Computed values

Within DFT (PBE), TiMo2N3 (P-3m1, no. 164) is found to have an elastic stiffness c33 of 730.9 GPa and an elastic stiffness c44 of 252.8 GPa. ZrSi2N4 (Pm, no. 6) (under uniaxial strain of +2% in the [100] direction) was studied in PET-OMAD-S (machine-learned potential), where its strain-induced change in total energy equals 1.711 meV atom⁻¹ and its uniaxial stress (+ tensile, − compressive) equals 2.143 GPa. Within r2SCAN meta-GGA, Ba2ZrTiO6 (Pmm2, no. 25) (under uniaxial strain of -0.75% in the [001] direction) (remark: doubtful) is found to have a directionally averaged hole effective mass (harmonic mean) of 1.319 m_e. Within SevenNet-l3i5 (machine-learned potential), Na2TaNbO6 (R-3, no. 148) is found to have a K_0 of 129 GPa. Within LAK, NiAs-type TiSb (in the unit cell of PtSb) (remark: doubtful) is found to have a D(E) averaged from about 0.2 eV below to about 0.2 eV above E_F of 0.575 states/eV per atom. Ba2FeMoSe6 (I4/m, no. 87) (at a pressure of 1.5 GPa) was studied in DFT (PBEsol) (remark: doubtful), where its relative volume variation equals -2.752 %. Within HSE06 hybrid DFT, MoO3-II (P21/m) is found to have a theoretical E_g^dir of 4.031 eV. When MoO3 (orthorhombic alpha-MoO3, Pnma) is measured, the smallest direct gap is 3.2 eV (nanostructure, diffuse reflectance spectroscopy). Within DFT (PBE), Tb2Cr15Ir2 (R-3m) (remark: 4f levels left out) is found to have a theoretical band gap on the k-point mesh, which may exceed the true gap (0 if below 0.1 eV) of 0.00 eV. ordered Sn0.25Ge0.75 (P-6m2, no. 187) ((0001) in-plane biaxial strain of +2%) was studied in B3PW91 (remark: doubtful), where its theoretical E_g^dir equals 0.478 eV. LiPd4PBi2 (P4/mmm, no. 123) was studied in MACE-MPA-0 (machine-learned potential), where its cell volume per atom equals 24.6 Å^3/atom. Na2AlBC2 (P-6m2, no. 187) was studied in PET-MAD-S 1.6 (machine-learned potential), where its enthalpy of formation equals 0.25 eV atom⁻¹. Within vdW-DF-C09, RuCuAl2 (Cmme, no. 67) (under uniaxial strain of +1.2% in the [100] direction) is found to have a D(E) averaged from about 0.2 eV below to about 0.2 eV above E_F of 0.501 states/eV per atom, a strain-induced change in total energy of 1.998 meV atom⁻¹ and a uniaxial stress (+ tensile, − compressive) of 3.534 GPa.